Calculated properties

Compound & Space group & System & measured & Method & Remark & Result \\
\hline
CdHgSTe & P2 & - & - & PBE & - & shortest Cd–neighbor distance in the first coordination shell 2.533 Å; longest Cd–X distance (X = first-shell neighbor) 2.630 Å \\
GaAlNP & R3m, #160 & - & - & PET-OMat-S (machine-learned potential) & - & Hill shear modulus 53.68 GPa; Young's modulus E in the Hill approximation 136.1 GPa; single-crystal elastic constant C11 158.8 GPa; single-crystal elastic constant C12 49.73 GPa; single-crystal elastic constant C13 62.98 GPa; single-crystal elastic constant C33 227.3 GPa \\
Mg$_{4}$STe$_{3}$ & P$\bar{4}$m2, #115 & +0.75% biaxial strain in the (001) plane & - & PBEsol & - & energy relative to the unstrained structure 0.267 meV/atom; average of the two in-plane principal stresses (tension taken as positive) 0.219 GPa \\
barium calcium titanium oxide BaCaTi$_{2}$O$_{6}$ & P4/mmm, #123 & - & - & PBEsol & doubtful & direction-averaged hole mass m$_{h}$ (harmonic mean) 1.174 m₀ \\
magnesium chromium oxide MgCr$_{4}$O$_{8}$ & F$\bar{4}$3m, #216 & spins alternating (001) planes & - & PBE & - & lattice parameter a 8.288 Å; crystallographic density D$_{x}$ 4.204 g cm⁻³; average distance from each atom to its closest neighbor 1.944 Å \\
rutile (titanium dioxide) & - & -3% biaxial strain in the (001) plane & unstrained TiO2 (rutile, P42/mnm): smallest direct gap = 3.2 eV & HSEsol & - & calculated lowest direct band-gap energy E$_{dir}$ 3.347 eV \\
InGa2Sb3 & P3m1 & - & - & PBEsol+D3(BJ) & - & V/N 29.5 A^3/atom \\
Pb$_{3}$SeTe$_{2}$ & C2/m, #12 & - & - & PBEsol & - & E$_{form}$ -0.42 eV/atom \\
ZrV3Si4 & Pm & - & - & PBE & - & crystallographic density D$_{x}$ 5.109 g cm⁻³; average distance from each atom to its closest neighbor 2.475 Å; lattice parameter a 4.950 Å; lattice constant b 3.696 Å; cell length c 6.334 Å; lattice parameter β (conventional cell) 91.56 degrees \\
Pb$_{2}$SSe & - & atomically thin sheet, +2% uniaxial strain in its plane, at right angles to a shortest lattice vector & - & PBEsol & doubtful & energy relative to the unstrained structure 1.891 meV/atom; σ$_{2D}$ (uniaxial, tensile positive) 0.659 N/m \\
HfGe$_{2}$TiO$_{8}$ & C2/m, #12 & +2% biaxial strain in the (010) plane, other dimensions held & - & r2SCAN & - & direction-averaged hole mass m$_{h}$ (harmonic mean) 1.858 m₀; energy relative to the unstrained structure 11.69 meV/atom; average of the two in-plane principal stresses (tension taken as positive) 8.967 GPa \\
CGeSi14 & P-42m & - & - & PBE & - & V/N 19.1 A^3/atom \\
TaSeS & P$\bar{6}$m2, #187 & - & - & PBE & doubtful & DOS near E$_{F}$ (about ±0.4 eV) 0.627 states/eV per atom \\
MoReS$_{2}$Se$_{2}$ & P$\bar{6}$m2, #187 & +1% uniaxial strain along [1-100] & - & optB88-vdW & - & DOS near E$_{F}$ (about ±0.2 eV) 0.417 states/eV per atom \\
Zr2SiGe & Pmmm & - & - & r2SCAN & - & electronic density of states at the Fermi level N(E$_{F}$) 0.357 states/eV per atom \\
SnGe2SiO8 & C2/m & +1% biaxial strain in the (001) plane, other dimensions held & - & HSE06@PBE & - & calculated bandgap energy 3.53 eV \\
Li3PS4 & I-42m & -2% uniaxial strain along [110] & - & HSE06@PBE & - & calculated lowest direct band-gap energy E$_{dir}$ 4.000 eV \\
rock salt zinc telluride & Fm$\bar{3}$m, #225 & - & ZnTe (cubic, F-43m): density = 5.72 g/cm³ (298 K) & PBEsol & - & crystallographic density D$_{x}$ 7.066 g cm⁻³; average distance from each atom to its closest neighbor 2.830 Å; lattice parameter a 5.661 Å; minimum distance from Zn to any other atom 2.830 Å \\
tin zinc telluride SnZnTe$_{2}$ & P4/mmm, #123 & - & - & PBE & - & E$_{form}$ 0.09 eV/atom \\
SbGaSe$_{2}$Te & C2/m, #12 & +3% biaxial strain in the (100) plane, other dimensions held & - & r2SCAN+D3(BJ) & - & average distance from each atom to its closest neighbor 2.712 Å; shortest Se–neighbor distance in the first coordination shell 2.565 Å; longest Se–X distance (X = first-shell neighbor) 2.861 Å \\
hafnium titanium nitride HfTi$_{3}$N$_{2}$ & Amm2, #38 & +0.5% uniaxial strain along [010] & - & PBEsol & - & lattice parameter a 3.062 Å; lattice constant b 6.985 Å; cell length c 7.203 Å; crystallographic density D$_{x}$ 7.547 g cm⁻³; average distance from each atom to its closest neighbor 2.089 Å; shortest N–neighbor distance in the first coordination shell 2.068 Å \\
indium copper oxide InCu$_{3}$O$_{2}$ & R$\bar{3}$m, #166 & -0.8% biaxial strain in the (0001) plane & - & PBEsol & - & V/N 15.3 A^3/atom \\
D019 Ti$_{3}$Ga & - & +1.5% biaxial strain in the (0001) plane, other dimensions held & - & PET-OMat-S (machine-learned potential) & without LO-TO splitting & maximum zone-center phonon frequency (no LO-TO splitting) 260 1/cm \\
Ga$_{2}$B$_{3}$P$_{5}$ & Imm2, #44 & -2.4% uniaxial strain along [001] & - & PBEsol & - & longest P–X distance (X = first-shell neighbor) 2.040 Å; average lateral strain 0.639 % \\
tungsten molybdenum oxide W$_{2}$MoO$_{9}$ & Cmmm, #65 & - & - & PET-MAD-S 1.6 (machine-learned potential) & - & wavenumber of the lowest-lying optical phonon at the Brillouin zone centre (negative if imaginary) -349.7 1/cm \\
tungsten molybdenum oxide WMoO$_{6}$ & P4mm, #99 & - & - & SevenNet-0 (machine-learned potential) & - & wavenumber of the lowest-lying optical phonon at the Brillouin zone centre (negative if imaginary) -66.78 1/cm \\
Ti$_{2}$Pt$_{2}$GeSi & R3m, #160 & +1.6% biaxial strain in the (0001) plane, other dimensions held & - & PBE & - & m$_{e}$* 0.58 m₀ \\
silver aluminate & P6$_{3}$/mmc, #194 & +3% biaxial strain in the (0001) plane & unstrained AgAlO2 (P63/mmc): volume = 11.09 Å³/atom (diffraction) & WC & - & V/N 11.7 A^3/atom \\
Mn-Fe compound MnFe$_{2}$ & Cmme, #67 & +0.8% biaxial strain in the (100) plane & - & PBEsol & - & V/N 10.8 A^3/atom \\
antimony trisulfide & C2/m, #12 & - & Sb2S3 (Pnma): volume = 24.25 Å³/atom (diffraction) & PBE+D3(BJ) & - & V/N 23.8 A^3/atom \\
Cs2HgTe2 & Pbam & - & - & PBE & - & m$_{e}$* 0.36 m₀ \\
vanadium lead sulfide VPbS$_{2}$ & P6$_{3}$/mmc, #194 & - & - & rev-vdW-DF2 & - & V/N 20.6 A^3/atom \\